How well do first-principles methods describe Cs2PtF6 (Fm-3m)?

Lattice constant a
- calculated, HSE06: 9.171 Å
- calculated, r²SCAN: 9.011 Å
- calculated, PBEsol: 8.969 Å
- experiment: 9.055 Å (X-ray powder diffraction)